Computed values

## D019 Cd$_3$Mg (space group P6$_3$/mmc, no. 194)
PBEsol results
unit-cell parameter a: 6.152 Å
c: 4.998 Å
ρ: 7.329 g/cc
mean distance to the closest neighbouring atom: 3.065 Å
shortest interatomic distance d$_{min}$: 3.065 Å
observed: a = 6.23 Å (hP8)

## Ge$_2$HfPt(010) surface (space group Pmn2$_1$, no. 31), 11.5-Å-thick slab
optB86b-vdW results
remark: doubtful: it includes the strain energy of another functional's geometry
E$_{surf}$: 1.50 J m⁻²

## lanarkite (O$_5$Pb$_2$S)
PBEsol results
hole effective mass (harmonic mean over directions): 1.929 m₀

## Hg$_3$SSe$_2$TeZn (space group Pm, no. 6)
PET-MAD-S 1.6 (machine-learned potential) results
heat of formation: -0.34 eV atom⁻¹

## BiS$_2$Se$_2$V (space group Pm, no. 6), two-dimensional (2D) nanosheet, 1 monolayer
vdW-DF-C09 results
remark: doubtful: it includes the strain energy of another functional's geometry
heat of formation: -0.45 eV atom⁻¹

## CdTi (space group P4/nmm, no. 129)
r²SCAN results
electronic density of states near the Fermi level (within about 0.2 eV): 0.541 states/eV per atom
average Fermi velocity: 3.841 10⁵ m/s

## IrPt2Cu3 (space group P3m1)
LDA results
electronic density of states near the Fermi level (within about 0.4 eV): 0.826 states/eV per atom
maximum local spin moment: 0.000 Bohr magnetons

## Nb (space group Im-3m), (110) surface, 14.0 Å film
PBE results
mean distance to the closest neighbouring atom: 2.806 Å
slab thickness d between the centres of the outermost atoms: 11.49 Å
shortest interatomic distance d$_{min}$: 2.785 Å

## NiPt$_3$Si$_4$ (space group Pm, no. 6), arsenic at the silicon position (As$_{\mathrm{Si}}$) (next to 1 Ni, 5 Pt and 2 Si), 25% As-doped
PBEsol results
electronic density of states near the Fermi level (within about 0.4 eV): 0.336 states/eV per atom

## NiAs-type CuSn
MACE-MPA-0 (machine-learned potential) results
atomic volume: 19.4 Å³ per atom
observed: volume = 19.33 Å³/atom (diffraction)

## Hf3ZrTi2N6 (space group P-1), V substituting for Ti, 1 in 4
r²SCAN results
ΔE$_{sub}$: 1.17 eV

## C$_5$Hf$_2$NbTa$_2$ (space group C2/m, no. 12), boron at the carbon position (B$_{\mathrm{C}}$) (next to 1 Hf, 2 Nb and 3 Ta), 1 out of 15
PBEsol results
ΔE$_{sub}$: 0.20 eV